Computed values

When GeSi2 (space group P-3m1) is calculated with r²SCAN, the computed Eg (direct) is 1.314 eV. We ran GGA-PBE on NbTaC (space group P3m1) (-1.5% biaxial strain parallel to (11-20)) (remark: doubtful) and found that its average Fermi velocity is 3.183 10⁵ m/s. We ran GW (G₀W₀@PBE) on 4H-SiC (uniaxially strained by -2% along [0001]) and found that its computed Eg (direct) is 4.377 eV. In experiments on unstrained SiC (3C, F-43m), the smallest direct gap is 6.0 eV (298 K). We ran r²SCAN on LaSbAl2O6 (space group I-42m) and found that its me* is 0.30 m₀. When Al2GaB3N6 (space group P3m1) (strained +1.5% in shear between [11-20] and [1-100]) is calculated with r²SCAN, the softest optical mode frequency at q = 0 (negative if unstable) is 109.9 cm-1, the average electronic part of the relative permittivity is 4.756 and the directionally averaged long-wavelength refractive index is 2.181. When ordered In0.5Ga1.5O3 (space group R3) (lattice parameters set to Al3InO6 values) is calculated with GGA-PBE, the me* is 0.24 m₀. We ran GGA-PBE on AuAgHg6 (space group R-3m) and found that its lattice constant a is 4.539 Å, its unit-cell edge length c is 34.71 Å, its ρ_calc is 12.13 g cm⁻³ and its average nearest-neighbor distance ⟨dNN⟩ is 2.949 Å. We ran GGA-PBEsol on SiGe3C4 (space group P-43m) (+1% uniaxial strain along [001]) and found that its me* is 0.39 m₀. We ran PET-OMat-S (machine-learned potential) on ordered Cd0.625Hg0.375S0.875Se0.125 (space group R3m) and found that its bulk modulus is 50 GPa. When NiCo2Si6 (space group Immm) (external pressure of 15 GPa) is calculated with GGA-PBE, the lattice constant a is 3.707 Å, the b is 5.245 Å, the unit-cell edge length c is 11.11 Å, the ρ_calc is 5.304 g cm⁻³, the average nearest-neighbor distance ⟨dNN⟩ is 2.262 Å and the shortest Ni–neighbor distance in the first coordination shell is 2.279 Å. We ran LDA on Ta2SSe3 (space group R3m) (+1.5% biaxial strain in the (0001) plane) (remark: doubtful) and found that its electronic DOS in a window of about ±0.4 eV centered on the Fermi energy is 0.623 states/eV per atom. We ran LDA (VWN) on a nanosheet of GeSSe (lattice parameters set to SnSSe values) and found that its me* is 0.31 m₀. When Sc2Ge2Te5 (space group P-3m1) (-1.6% biaxial strain in the (0001) plane) is calculated with rev-vdW-DF2, the (0001) out-of-plane strain is 1.120 %. When Ta3SbSe10 (space group P4mm) is calculated with HSE, the computed band gap is 0.00 eV. We ran GGA-PBE on LaAu3SiAl (space group P2/m) (uniaxially strained by -4.5% along [100]) and found that its electronic DOS in a window of about ±0.2 eV centered on the Fermi energy is 0.375 states/eV per atom, its strain energy is 15.15 meV per atom and its σ (uniaxial, tension positive) is -5.603 GPa. When Al2NP (space group P3m1) (+1.5% biaxial strain in the (0001) plane) is calculated with SevenNet-l3i5 (machine-learned potential), the average volume per atom is 15.0 Å³ per atom. When Cd2SeTe (space group P3m1) (-1.6% biaxial strain in the (0001) plane) is calculated with bond-order (force field), the softest optical mode frequency at q = 0 (negative if unstable) is 55.08 cm-1. When ordered CuIn0.5Ga0.5O2 (space group P2/m) is calculated with GGA-PBEsol, the me* is 0.47 m₀. We ran PET-OMat-S (machine-learned potential) on WSi2 (space group P6/mmm) and found that its average volume per atom is 14.1 Å³ per atom. Measurements on WSi2 (I4/mmm) find a volume of 13.48 Å³/atom (diffraction). When Sc3PrB4O12 (space group R32) is calculated with GGA-PBEsol, the average volume per atom is 11.0 Å³ per atom. In the lab, Sc3PrB4O12 (C2/c) shows a volume of 11.00 Å³/atom (diffraction). We ran GGA-PBEsol on gray tin (Sn) and found that its electronic DOS in a window of about ±0.2 eV centered on the Fermi energy is 0.068 states/eV per atom, its modulus of rigidity (Hill average) is 21.77 GPa, its Hill-averaged Young's modulus is 55.75 GPa, its elastic tensor component C11 is 62.76 GPa, its elastic tensor component C12 is 32.12 GPa and its elastic tensor component C44 is 27.54 GPa. Experimentally, it has a C11 of 69 GPa (cubic, single crystal), a C12 of 33 GPa (inelastic neutron scattering data) and a C44 of 32 GPa (inelastic neutron scattering data). Experimentally, Sn (I41/amd) has a Young's modulus of 50 GPa (293 K, annealed). Experimentally, Sn (β (tetragonal), I41/amd) has a shear modulus of 20.6 GPa. When AlMoWTi (space group F-43m) is calculated with GGA-PBE, the electronic DOS in a window of about ±0.2 eV centered on the Fermi energy is 1.069 states/eV per atom, the average Fermi velocity is 2.408 10⁵ m/s, the modulus of rigidity (Hill average) is 40.83 GPa, the Hill-averaged Young's modulus is 114.4 GPa, the elastic tensor component C11 is 205.2 GPa and the elastic tensor component C12 is 186.3 GPa. We ran GGA-PBEsol on LiNbO3-type TaLiO3 (remark: doubtful: it includes the strain energy of another functional's geometry) and found that its heat of formation is -2.73 eV per atom. Experiment gives it a formation enthalpy of -1416 kJ/mol (rhombohedral, powder, 298 K, oxide melt solution calorimetry with thermochemical cycle). We ran GGA-PBEsol on ordered GaP0.5As0.5 (space group P3m1) (remark: doubtful) and found that its average electronic part of the relative permittivity is 11.71 and its directionally averaged long-wavelength refractive index is 3.421.